First-principles data

r²SCAN gives YRh2P2 (P4/nmm) a small-sphere absorption in water over the 400–700 nm range of 15 μm²/μm³ and a small-sphere absorption in water over the 700–1350 nm range of 6.5 μm²/μm³.

r²SCAN predicts that W2PdPt8 (C2/m) has an occupation n_5d per W atom of 4.8, a centre of gravity of the occupied W 5d states with respect to the Fermi energy of -3.61 eV, an occupation n_4d per Pd atom of 9.3, a centre of gravity of the occupied Pd 4d states with respect to the Fermi energy of -2.75 eV, an occupation n_5d per Pt atom of 8.9 and a centre of gravity of the occupied Pt 5d states with respect to the Fermi energy of -3.79 eV.

r²SCAN gives Ba2NF (R-3m) an electric field gradient Vzz at Ba of 3.68 ×10²¹ V/m², a barium electric field gradient (EFG) asymmetry parameter of 0.00, a magnitude of e²qQ/h at the Ba site of 21.0 MHz, a highest-frequency Ba NQR line of 10.5 MHz, an electric field gradient Vzz at N of 0.53 ×10²¹ V/m² and a nitrogen electric field gradient (EFG) asymmetry parameter of 0.00.

r2SCAN+rVV10 gives K5AtCl4 (R-3m) a first-neighbor distance r(K–Cl) of 3.14 Å and a first-neighbor distance r(K–At) of 3.50 Å.

r2SCAN+SOC gives Ra2HfSe4 (I4/mmm) a valence-band spin splitting Δv of 0.00 meV, a valence-band spin-splitting constant of 0.00 eV Å, a conduction-band spin splitting of 0.00 meV and a conduction-band spin-splitting coefficient α of 0.00 eV Å.

r²SCAN predicts that Ce3In (Pm-3m) has a color coordinate L* of 83, a CIELAB a* (+ red, − green) of 1, a b* of 5 and a C*ab of 5.

r²SCAN gives BaAg4Si2 (Cmmm) a width of the photon-energy range with hyperbolic dispersion of 0.00 eV and an absorptive part ε2 of the interband dielectric function averaged from 800 to 2500 nm of 18.

r²SCAN predicts that K3LiP2O7 (C2221) has a dE_g/dP of 129 meV/GPa, a theoretical slope of Eg versus the natural logarithm of volume of -5.68 eV, a theoretical dE_g^dir/d ln V of -5.78 eV and a B of 43.9 GPa.

r²SCAN predicts that Sr3Os2O10 (C2/m) has an electron effective mass in a direction tilted 2 degrees from the perpendicular to the ab plane of 2.2 m₀, an electron effective mass along the b axis of 5.6 m₀ and an electron effective mass in a direction tilted 2 degrees from the a axis of 6.3 m₀.

r2SCAN+U gives KVHBP2O9 (P-1) a theoretical direct band gap of 1.56 eV.

r2SCAN+rVV10 gives Ba2MnS3 (Cmcm) a largest sphere-integrated spin magnetisation of 4.03 μ_B. Experimentally, Ba2MnS3 (orthorhombic Pnma) has an ordered moment of 3.38 μB (single crystal, for Mn, 4 K, single-crystal neutron diffraction).

r²SCAN gives Ti2WGa2 (P4/mbm) an ε″ (interband, 3 eV) of 18 and an ε″ (interband, 5 eV) of 8.2.

r2SCAN+rVV10 predicts that Sr6Bi2AsI3 (C2/m) has an energy above the convex hull of 15 meV/atom, a cohesive energy per atom of 3.56 eV per atom, a mass density of 5.00 g/cm^3 and a formation enthalpy with spin-orbit coupling of -1.528 eV per atom.

r2SCAN+SOC gives LiAg3O2 (Ibam) a valence-band spin splitting Δv of 0.00 meV, a valence-band spin-splitting constant of 0.00 eV Å, a conduction-band spin splitting of 0.00 meV and a conduction-band spin-splitting coefficient α of 0.00 eV Å.

r²SCAN gives RbEr2Cu3Se5 (Cmcm) a me* along a of 0.24 m₀, an electron effective mass along the b axis of 1.1 m₀ and a me* along c of 1.5 m₀.

r2SCAN+U+rVV10 gives NaMnPuBr6 (P-31c) a mean atomic volume of 30.7 Å³ per atom.

r²SCAN predicts that Ca4Ni4Sn3 (Cmcm) has a first-neighbor distance r(Ni–Sn) of 2.53 Å, a first-neighbor distance r(Ca–Ni) of 2.86 Å and a first-neighbor distance r(Ca–Sn) of 3.07 Å.

r2SCAN+U predicts that CsMn2P6O18 (P-1) has an electric field gradient Vzz at Cs of 6.48 ×10²¹ V/m², a cesium electric field gradient (EFG) asymmetry parameter of 0.31, a magnitude of e²qQ/h at the Cs site of 0.537 MHz and a highest-frequency Cs NQR line of 0.114 MHz.

r2SCAN+SOC gives C15H13BrCl2N2O3 (P-1) a valence-band spin splitting Δv of 0.00 meV, a valence-band spin-splitting constant of 0.00 eV Å, a conduction-band spin splitting of 0.00 meV and a conduction-band spin-splitting coefficient α of 0.00 eV Å.

r²SCAN gives Ta4AlGe (P4/mcc) a formation enthalpy of -0.29 eV per atom.

r²SCAN predicts that Ca2RhIrZn (Imm2) has a first-neighbor distance r(Ir–Zn) of 2.55 Å, a first-neighbor distance r(Rh–Ir) of 2.56 Å and a first-neighbor distance r(Ca–Ir) of 3.02 Å.

r2SCAN+rVV10 predicts that TlSeO2F (P2_1/m) has an occupation n_6s per Tl atom of 1.9, a VBM-referenced center of mass of the occupied Tl 6s partial DOS of -2.48 eV, an occupation n_6p per Tl atom of 0.5, a VBM-referenced center of mass of the occupied Tl 6p partial DOS of -3.27 eV, an occupation n_4p per Se atom of 2.1 and a VBM-referenced center of mass of the occupied Se 4p partial DOS of -5.14 eV.

r²SCAN predicts that ScTi6Ge4 (R-3m) has an occupation n_4p per Ge atom of 3.3 and a centre of gravity of the occupied Ge 4p states with respect to the Fermi energy of -2.95 eV.

r²SCAN predicts that Sc5MgAl6 (Immm) has a shear elastic modulus of 41.3 GPa, an E-modulus of 105 GPa, a transverse contraction ratio of 0.27, a mass density of 2.99 g/cm^3, a B of 77.6 GPa and an elastic anisotropy (universal index) of 8.9.